First-principles data

Formula  Space group  lab value  Method  Remark  Formation energy [eV/atom]
monoclinic Zn6TaV3O16  Cm  -  r²SCAN  -  -2.19
trigonal H2Cd2O3  P-3m1  -  PBEsol+D3(BJ)  -  -1.08
tetragonal IrSi2  I4/mcm  -  r²SCAN  -  -0.33
rhombohedral KLi2As  R-3m  -  vdW-DF2  -  -0.70
tetragonal PtCuZn  I4mm  -  r²SCAN  -  -0.33
TaVCN  P63mc  -  MACE-MPA-0 (machine-learned potential)  -  -0.76
rhombohedral MgGe2  R-3m  -  PBEsol  -  -0.07
tetragonal MgAg2GeS4  I-42m  -  vdW-DF3-opt1  -  -0.61
CaLi2In  Fm-3m  -  PET-OMAD-S (machine-learned potential)  -  -0.32
tetragonal IrPt2Zn  P4/mmm  -  PET-MAD-S 1.6 (machine-learned potential)  -  -0.19
tetragonal In4GeSb2Se  I-42m  -  PBEsol+D3(BJ)  -  -0.07
monoclinic MoZn  P2_1/m  -  r2SCAN-L  doubtful: it includes the strain energy of another functional's geometry  0.06
monoclinic CaY3Pt4Zn2  C2  -  GAM  -  -0.66
hexagonal BaSi2  P6_3/mmc  BaSi2 (Pnma): formation enthalpy = -140 kJ/mol, or -0.484 eV/atom (powder, Knudsen effusion vapour pressures)  PET-OMat-S (machine-learned potential)  -  -0.34
tetragonal MgYLu2O  P4/mmm  -  SCAN  -  -1.28
trigonal NaGaSbH  P3m1  -  RPA@r2SCAN  -  -0.30